compound & symmetry & case & functional & bulk modulus [GPa] & observed \\
\hline
ordered Ba$_{0.5}$Sr$_{0.5}$F$_{2}$ & #227 & - & SevenNet-0+D3(BJ) (machine-learned potential) & 61 & - \\
cubic YSn$_{3}$ & - & on the lattice of YIn3 & r²SCAN & 79 & - \\
CaMgSeTe & #160 & - & revPBE+D3(BJ) & 53 & - \\
ordered Sn$_{0.25}$Si$_{0.75}$O$_{2}$ & #5 & - & GGA-PBEsol & 10 & - \\
Sr$_{2}$HgH$_{6}$ & #139 & - & PET-OMAD-S (machine-learned potential) & 39 & - \\
WCo$_{3}$ & #221 & - & PET-OMat-S (machine-learned potential) & 255 & - \\
Ga4P2AsSb & R3m & - & PET-OMat-S (machine-learned potential) & 59 & - \\
wurtzite GaAs & P63mc & - & r²SCAN & 72 & GaAs (F-43m): bulk modulus = 74.8 GPa \\
B2 YRh & #221 & - & GGA-PBE & 108 & - \\
ordered CdS$_{0.5}$Te$_{0.5}$ & #160 & - & DFT-LDA & 52 & - \\
rock-salt YSe & Fm-3m & - & PET-OMat-S (machine-learned potential) & 75 & bulk modulus = 82 GPa (powder, high-pressure energy-dispersive XRD) \\
Ga5AsSb4 & R3m & - & PET-MAD-S 1.6 (machine-learned potential) & 52 & - \\